Formula; Space group; Functional; net magnetic moment μ [μB/atom]; experiment
Ir3Sn2Sb; Cmcm, #63; r²SCAN+rVV10; 0.00; -
double perovskite Sr2TiMoO6; Fm-3m, #225; DFT (r2SCAN); 0.00; -
Pd5GaAs; P4/mmm, #123; DFT (r2SCAN); 0.00; -
CoNi; Pm-3m, #221; DFT (r2SCAN); 1.34; CoNi (alloy, Fm-3m): saturation moment per atom 1.235 μB (magnetic induction)
MgZrH4; P4/mmm; DFT (r2SCAN); 0.00; -
ZnSe2O5; Pbcn, #60; r²SCAN+rVV10; 0.00; -
Mg6Cd2SeS7; P3m1, #156; DFT (r2SCAN); 0.00; -
Pt3TiO8; P-1, #2; r²SCAN+U; 0.00; -
Tl2Ni2O7; Fd-3m, #227; r²SCAN+U; 0.00; -
AgSi2As3; Imm2; DFT (r2SCAN); 0.00; -
Be3P2; P-421m, #113; r²SCAN+rVV10; 0.00; -
Ba2FeScO6; P63mc, #186; r²SCAN+U; 0.00; -